DFT results

A (100)-oriented surface of Cd$_{2}$ZnSeTe$_{2}$ [I$\bar{4}$m2, No. 119] (t$_{film}$ = 6.6 Å) was studied in DFT-PBEsol, where its computed minimum direct band gap equals 1.392 eV.

Within TASK, a (001)-oriented surface of rubidium palladium hydride (Rb$_{2}$PdH$_{2}$) [I4/mmm, No. 139] (t$_{film}$ = 19.0 Å) (remark: doubtful: the result may have an error that comes from the set-up or the analysis) is found to have a computed minimum direct band gap of 1.960 eV.

Experiment gives PbTe (Fm-3m) a smallest direct gap of 0.32 eV (rocksalt, 300 K). rock-salt PbTe [Fm-3m] was studied in r2SCAN+rVV10, where its computed minimum direct band gap equals 1.062 eV.

W2S3Te [Cm] was studied in HSE06+D3(BJ), where its computed minimum direct band gap equals 1.867 eV and its m$_{h}$* (harmonic average over directions) equals 0.773 m_e.

Within DFT-HSE06, a (010)-oriented surface of mercury zinc telluride (Hg$_{2}$Zn$_{3}$Te$_{5}$) [Cm, No. 8] (t$_{film}$ = 8.8 Å) is found to have a computed minimum direct band gap of 1.955 eV.

Within evGW0@r2SCAN, a (110)-oriented surface of In$_{2}$PBi [I$\bar{4}$2d, No. 122] (t$_{film}$ = 4.5 Å) is found to have a computed minimum direct band gap of 2.953 eV.

Within HSE12s, a 2D sheet of In$_{4}$Se$_{3}$S [P2/m, No. 10] (2L) is found to have a computed minimum direct band gap of 2.000 eV and a m$_{h}$* (harmonic average over directions) of 5.339 m_e.

Measurements on CaCl2 (Pnnm) find a band gap of 10.5 eV (single crystal, XPS and quantum yield). CaCl2 [P42/mnm] was studied in mBEEF, where its computed minimum direct band gap equals 6.279 eV.

Within DFT-HSE06, indium gallium arsenide (In$_{2}$GaAs$_{3}$) [Cmc2$_{1}$, No. 36] is found to have a computed minimum direct band gap of 0.527 eV.

A (11$\bar{2}$0)-oriented film of Ga$_{3}$AlPSb$_{3}$ (about 8 Å thick, orientation given in the ordered crystal's axes, with bismuth in place of the outermost antimony) was studied in DFT-HSE06, where its computed minimum direct band gap equals 1.655 eV.

When bulk V2O5 (Pmmn) is measured, the smallest direct gap is 2.3 eV (powder, diffuse reflectance). Within vdW-DF3-opt2, a (100)-oriented surface of alpha-V$_{2}$O$_{5}$ [Pmmn, No. 59] (t$_{film}$ = 3.5 Å) is found to have a computed minimum direct band gap of 2.561 eV.

Within HSE12s, a (010)-oriented surface of Ba$_{2}$GeO$_{2}$Te$_{2}$ [P2$_{1}$/m, No. 11] (t$_{film}$ = 12.8 Å) is found to have a computed minimum direct band gap of 2.110 eV.